First-principles data

DFT-r2SCAN predicts that tetragonal La2 O2 Zn1 (space group I4/mmm, No. 139) has a volume of 22 Å³ per atom.
DFT-r2SCAN gives monoclinic Gd7 La1 Nb8 O32 (space group C2, No. 5) a volume of 13 Å³ per atom.
DFT-r2SCAN predicts that cubic Nb3 P4 Zr1 (space group Pm-3m, No. 221) (spin-unpolarized) has a volume of 17 Å³ per atom.
DFT-r2SCAN gives orthorhombic Co1 Fe1 Ni3 (space group Cmcm, No. 63) a volume of 11 Å³ per atom.
DFT-r2SCAN predicts that Li2V2Si5O13 (space group P-1) has a volume of 11 Å³ per atom.
r²SCANh predicts that ZrNiSn half-Heusler has a volume of 19 Å³ per atom. In experiments on ZrNiSn (F-43m), the volume is 19.04 Å³/atom (diffraction).
DFT-r2SCAN gives alpha-Sr2VO4 (space group I4/mmm) a volume of 13 Å³ per atom. In experiments on it, the volume is 13.22 Å³/atom (diffraction).
DFT-HSE06 gives BaGa2As2O7 (space group R32) a volume of 17 Å³ per atom.
DFT-HSE06 gives tetragonal Mg2 P4 Si1 Sn1 (space group I-4, No. 82) a volume of 23 Å³ per atom.
DFT-r2SCAN gives monoclinic Ag2 Al2 S1 Se3 (space group C2, No. 5) a volume of 24 Å³ per atom.
r²SCANh gives Lu8Bi7TaO32 (space group C2) a volume of 12 Å³ per atom.
r²SCAN+rVV10 predicts that rhombohedral Ge1 Sb2 Se4 (space group R-3m, No. 166) has a volume of 26 Å³ per atom.
r²SCAN+D4 predicts that hexagonal Au2 Sb3 (space group P6_3/mmc, No. 194) has a volume of 25 Å³ per atom.
DFT-r2SCAN gives hexagonal Ir6 Sc1 Si4 (space group P-6m2, No. 187) a volume of 14 Å³ per atom.
DFT-r2SCAN gives hexagonal Rb2 Se2 (space group P-62m, No. 189) a volume of 39 Å³ per atom.
DFT-r2SCAN gives orthorhombic NiGe a volume of 13 Å³ per atom. In the lab, NiGe (Pnma) shows a volume of 13.40 Å³/atom (diffraction).